Computed values

According to WC, Hf substituting for Zr (13-fold site) in Zr4MoIn3 in P4/mmm (1 in 16) has an average DOS within approximately ±0.4 eV of the Fermi level of 0.661 states/eV per atom.
At the TASK level, monoclinic InAl₅N₄P₂ in No. 8 shows an average DOS within approximately ±0.4 eV of the Fermi level of 0.015 states/eV per atom.
At the DFT-HSE06 level, a substitutional In impurity at the Hg site (InHg) in monoclinic Cd₂HgZnTe₄ in No. 6 (substituted fraction x = 1/4) shows a calculated largest gap near EF of 0.996 eV and a calculated HOMO-LUMO gap of 0.000 eV.
At the HSE06+D3 level, a 2D sheet of monoclinic TeAsI in No. 11 (1 layer thick) shows an average nearest-neighbour interatomic distance of 2.802 angstrom, an out-of-plane distance between the outermost atoms of 3.920 angstrom, an a of 4.035 angstrom and a cell parameter along the b axis of 6.967 angstrom.
According to PET-MAD-S 1.6 (machine-learned potential), a (110)-oriented orthorhombic BeZnS₂ surface in No. 31 (9.7 Å thin film) has a surface energy γ of 1.14 J/m2.
At the r2SCAN+SOC level, a neutral Au-on-Pt antisite defect (AuPt) in tetragonal Sc₃Pt₂Au in No. 123 (supercell size: 24 atoms, reference: pure elements) shows an E_f of 0.77 eV.
According to DFT-HSE06, cubic Li₈Be₄SnGe₃ in No. 215 has a density of 3.475 g/cm³, an average nearest-neighbour interatomic distance of 2.516 angstrom, an a of 5.892 angstrom, an average bond length from Sn to its 8 closest atoms of 2.616 angstrom and an average bond length from Ge to its 8 closest atoms of 2.531 angstrom.
At the rVV10 level, a neutral vacant Br site (VBr) in monoclinic NbOBrI₂ in No. 12 (supercell size: 30 atoms) shows a cell spin magnetic moment of 1 μ_B.
At the DFT-PBEsol level, a (001)-oriented monoclinic Sr₂SnS₃ surface in No. 15 (11.9 Å thin film) shows a VBM depth below vacuum of 3.65 eV.
At the DFT-HSE06 level, a neutral vacant Se site (VSe) (site 7 of 7) in monoclinic WMo₃SSe₇ in No. 6 (supercell size: 24 atoms) shows a calculated largest gap near EF of 0.826 eV and a calculated HOMO-LUMO gap of 0.826 eV.
According to DFT-r2SCAN, tetragonal Pt₈Cu₃Ag in No. 115 (remark: doubtful: it includes the strain energy of another functional's geometry) has a formation energy of 0.15 eV/atom.
According to MACE-MPA-0 (machine-learned potential), monoclinic Fe₂Ni₅ in No. 15 has a bulk modulus of 192 GPa.
At the r2SCAN+rVV10 level, monoclinic NiFe₂Se₄ in No. 12 (remark: doubtful) shows an average DOS within approximately ±0.2 eV of the Fermi level of 0.634 states/eV per atom, a spin polarization P close to the Fermi level of 0.48 % and a largest atomic spin magnetic moment of 3.010 μ_B.
At the DFT-HSE06 level, a thin (100)-oriented layer of Pd₂In₃ (roughly 11 Å in thickness, outermost In sites occupied by Mg) shows an average DOS within approximately ±0.2 eV of the Fermi level of 0.292 states/eV per atom.
At the DFT-HSE06 level, tetragonal Ag₂UF₈ in No. 139 shows a calculated electronic band gap of 2.93 eV.
According to DFT-r2SCAN, a (10-11) film of Cr2Rh2C (about 9 Å thick (on the ordered crystal's own axes), with Fe for the outermost Cr) (remark: doubtful) has a calculated electronic band gap of 0.00 eV.
According to DFT-r2SCAN, a (111)-oriented cubic Nb surface in No. 227 (6.6 Å thin film) has a calculated electronic band gap of 0.00 eV. In the lab, bulk Nb (phase not stated) shows a band gap of 0 eV (a metal, no gap).
At the DFT-r2SCAN level, a (001)-oriented monoclinic Sr₄IrPd surface in No. 15 (6.4 Å thin film) shows a surface energy γ of 0.36 J/m2.
According to DFT-r2SCAN, a (100)-oriented tetragonal PdTl₂Br₂Cl₄ surface in No. 139 (13.9 Å thin film) has a conduction band minimum below the vacuum level of 6.31 eV.
According to DFT-HSE06, a (010)-oriented orthorhombic ordered AlAs₀.₆Sb₀.₄ surface in No. 44 (10.4 Å thin film) has a VBM depth below vacuum of 5.51 eV.
According to rMS-RPBEl, monoclinic Mo₂Pt₄Ni₃ in No. 12 has an average DOS within approximately ±0.4 eV of the Fermi level of 0.673 states/eV per atom.
At the HISS level, Au substituting for Cu in ZrNiCuAl in F-43m (1 in 8) shows an average DOS within approximately ±0.4 eV of the Fermi level of 0.304 states/eV per atom.
According to DFT (LDA), a (110)-oriented inverse Heusler Mn₂CoGe surface in No. 216 (8.0 Å thin film) (remark: doubtful) has a work function Φ of 4.89 eV.
According to HISS, a substitutional Al impurity at the Mg site (AlMg) in trigonal Mg₃La₃Au₂In in No. 157 (substituted fraction x = 1/9) has an average DOS within approximately ±0.4 eV of the Fermi level of 0.562 states/eV per atom.
According to DFT-r2SCAN, a substitutional Al impurity at the Mn site (AlMn) in defect chalcopyrite MnGa₂Se₄ (substituted fraction x = 1/5) has a substitution energy E_sub of 0.93 eV.
At the DFT-HSE06 level, a substitutional Al impurity at the Ti site (AlTi) in MoSi2-type Ti₂Pd (substituted fraction x = 1/18) shows a substitution energy E_sub of -0.47 eV.
At the DFT-PBEsol level, tetragonal Ca₂Pd₃AgAs₄ in No. 115 shows an average DOS within approximately ±0.4 eV of the Fermi level of 0.354 states/eV per atom.
At the DFT-HSE06 level, triclinic Fe₃Al₂Si₃ in No. 2 shows a calculated largest gap near EF of 1.063 eV and a calculated HOMO-LUMO gap of 1.063 eV. Experimentally, it has a band gap of 0.18 eV (polycrystal, Arrhenius plot of resistivity).
At the MS1 level, tetragonal Sc₄HfCu₅ in No. 123 shows an average DOS within approximately ±0.2 eV of the Fermi level of 0.767 states/eV per atom.
At the DFT-r2SCAN level, a substitutional Fe impurity at the Co site (FeCo) (site 2 of 3) in orthorhombic Co₅Ni₆Cu in No. 65 (substituted fraction x = 1/15) shows an a of 3.509 angstrom, a cell parameter along the b axis of 10.31 angstrom, a c of 7.114 angstrom, a mean dopant-site bond length (CN = 12) of 2.478 angstrom and a per-atom volume change ΔV/V0 of 0.319 %.
At the HSE06+D3 level, a 2D sheet of monoclinic HfPt₂S₃Se₃ in No. 8 (2L) shows an average nearest-neighbour interatomic distance of 2.444 angstrom, an out-of-plane distance between the outermost atoms of 9.357 angstrom and an average interlayer spacing of 5.894 angstrom.
According to DFT-r2SCAN, monoclinic Ti₂Mo₂Se₇Te in No. 6 has an average DOS within approximately ±0.4 eV of the Fermi level of 0.572 states/eV per atom.